First-principles data

Within r²SCAN, the point defect Pb(Sb) (site 2 of 2) in rhombohedral calcium antimonide CaSb [R3m, rhombohedral] (1 in every 16 substituted) is found to have a lattice constant a of 4.886 Å, a lattice constant c of 19.27 Å, a mean distance from the doped site to its 7 nearest neighbours of 3.189 Å and a change in volume per atom of 0.311 %.
monoclinic Sr₃Pt₈Zn intermetallic [Cm, monoclinic] was studied in r²SCAN, where its lattice constant a equals 9.468 Å, its lattice constant b equals 5.466 Å and its lattice constant c equals 9.437 Å.
The point defect Ag(Ta) in cubic double perovskite Sr₂AlTaO₆ (1 in every 4 substituted) was studied in r²SCAN, where its lattice constant a equals 7.779 Å, its mean distance from the doped site to its 6 nearest neighbours equals 1.991 Å and its change in volume per atom equals -0.293 %.
orthorhombic titanium gold carbide Ti₃AuC [Cmcm, orthorhombic] was studied in r²SCAN, where its lattice constant a equals 3.114 Å, its lattice constant b equals 11.11 Å and its lattice constant c equals 8.423 Å.
Within r²SCAN, the point defect Pd(Ir) (11-fold site) in rhombohedral Sc₂Hf₂Ir₃ intermetallic [R3̄m, rhombohedral] (1 in every 21 substituted) is found to have a lattice constant a of 4.542 Å, a lattice constant c of 22.40 Å, a mean distance from the doped site to its 11 nearest neighbours of 2.921 Å and a change in volume per atom of 0.311 %.
Within r²SCAN, the point defect Pd(Ni) in orthorhombic magnesium nickel oxide Mg₂NiO₄ [Imma, orthorhombic] (1 in every 8 substituted) is found to have a lattice constant a of 5.812 Å, a lattice constant b of 5.819 Å, a lattice constant c of 8.385 Å, a mean distance from the doped site to its 6 nearest neighbours of 2.013 Å and a change in volume per atom of 1.048 %.
Within r²SCAN, monoclinic thallium iron sulfide TlFeS₂ [C2/m, monoclinic] (remark: not the ground state; doubtful) is found to have a lattice constant a of 11.61 Å, a lattice constant b of 5.059 Å, a lattice constant c of 6.780 Å, a density of 6.092 g/cm³, a mean distance to the nearest neighbour of 2.342 Å and a β of the conventional cell of 117.3 °. Measurements on it find a = 11.636, b = 5.304, c = 6.799 Å (X-ray diffraction, on the paper's own axes). Measurements on TlFeS2 (raguinite) find a density of 6.29 g/cm³ (calculated from measured cell).
Within r²SCAN, the point defect Sb(Ge) (next to 1 Se) in orthorhombic ordered GeSe₀.₂₅Te₀.₇₅ [Pmc2₁, orthorhombic] (6.25% Sb doping) is found to have a lattice constant a of 8.228 Å, a lattice constant b of 4.372 Å, a lattice constant c of 12.08 Å, a mean distance from the doped site to its nearest neighbour of 2.671 Å and a change in volume per atom of 0.099 %.